[DFT (PBEsol)] Pd2Si in Pnnm, at a pressure of 5 GPa: volume = 14.0 Å³ per atom [experiment: Pd2Si (P-62m) at ambient pressure: volume = 13.94 Å³/atom (diffraction)]
[rev-vdW-DF2] MoPtP2F2 in P3m1, at a pressure of 1.5 GPa: volume = 15.8 Å³ per atom
[revTPSS] cubic perovskite PbZrO3: volume = 14.4 Å³ per atom [experiment: PbZrO3 (Pbam): volume = 14.25 Å³/atom (300 K, diffraction)]
[HSE06@PBE] GaAl5Sb6 in Cm: calculated band gap = 1.43 eV